At the DFT (r2SCAN) level, Al(IO3)3 (P63) shows a formation energy of -0.9 eV/atom.
According to DFT (r2SCAN), CsCl-type RhGa has a formation energy of -0.7 eV/atom. Experiment gives it a formation enthalpy of -146 kJ/mol (give or take 0.024, by direct synthesis calorimetry).
According to r2SCAN+U, Pb₆Fe₂O₉ (lead iron oxide) (I4/mmm) has a formation energy of -1.4 eV/atom.
At the G0W0 with spin-orbit coupling level, Sr2PbF6 (P-3m1) shows a computed band gap of 7.3 eV.
According to DFT (r2SCAN), Cs₃Au₂Cl (cesium gold chloride) (P3̄m1) has a formation energy of -1.0 eV/atom.
At the DFT (PBE) level, Y3Ga5 (Fdd2) shows a computed band gap of 0.0 eV.
According to DFT (PBE), YPt2Al (Fm-3m) has a net magnetic moment of 0.0 μB/atom.
According to hybrid DFT (HSE06), Zn₂CoMnO₄ (zinc cobalt manganese oxide) (Pm) has a band gap by HSE06 of 1.22 eV.
At the DFT (r2SCAN) level, BaFe₂Al₉ intermetallic (P6/mmm) shows a bulk modulus of 79 GPa. Experimentally, BaFe2Al9 (P6/mmm) has a bulk modulus of 75 GPa (295 K, synchrotron powder XRD to 7 GPa).
According to r2SCAN+U, Co2SbO6 (P-31m) has a formation energy of -1.2 eV/atom.
At the DFT (r2SCAN) level, Cu₃MnFeS₄ (copper manganese iron sulfide) (I4̄2m) shows a density of 4.55 g/cm³ and a cohesive energy of 4.01 eV/atom.
According to DFT (r2SCAN), Ni₃Os₂Ir₄ intermetallic (P4/mmm) has a shear modulus of 173 GPa and a Young's modulus of 442 GPa.
At the r2SCAN+U level, YCrO₃ (yttrium chromium oxide) (R3c) shows a net magnetic moment of 0.0 μB/atom.
At the r2SCAN+U level, Ba₃MnO₄ (barium manganese oxide) (Immm) shows a volume of 21 Å³/atom.
At the r2SCAN+rVV10 level, CsHgAsS₄ (I4̄) shows a density of 4.36 g/cm³, an energy above competing phases of 62 meV/atom and a cohesive energy of 2.88 eV/atom.
At the DFT (r2SCAN) level, AuCu3-type ThSn₃ shows a volume of 27 Å³/atom. In the lab, it shows a volume of 26.31 Å³/atom (diffraction).
According to DFT (PBE), Eu₂Nb₅O₉ (europium niobium oxide) (P4/mmm) has a largest atomic moment of 6.76 μB, a magnetisation of 0.77 T, a size of the spin polarisation at Fermi level of 13 % and a lead of parallel spins over the best other order of 0.0 meV per magnetic atom.
According to DFT (r2SCAN), GdB₉ (gadolinium boride) (Pm3̄m) has a net magnetic moment of 0.0 μB/atom.
At the r2SCAN+U level, tetragonal scheelite BiVO4 (I41/a) shows a density of 7.05 g/cm³ and an energy above competing phases of -60 meV/atom. As measured, BiVO4 (pucherite, Pbcn) has a density of 6.69 g/cm³.
According to r2SCAN+U fit to orders, Monte Carlo, NaMnFeO₄ (sodium manganese iron oxide) (Pc) (transition: Curie) has a Curie temperature by the fit to orders of 46 K.
At the DFT (r2SCAN) level, PbSnSe₂ (lead tin selenide) (R3̄m) shows a net magnetic moment of 0.0 μB/atom.
At the hybrid DFT (HSE06) level, LaTiO2N (I212121) shows a volume of 12 Å³/atom.
At the r2SCAN+U+V level, RbCuCoF₆ (rubidium copper cobalt fluoride) (Cc) (element: Co) shows a mean U by linear response in r2SCAN of 4.83 eV and a mean V to the ligands by linear response in r2SCAN of 0.99 eV.
At the hybrid DFT (HSE06) level, NbI₃Br (C2) shows a computed least direct gap of 1.37 eV.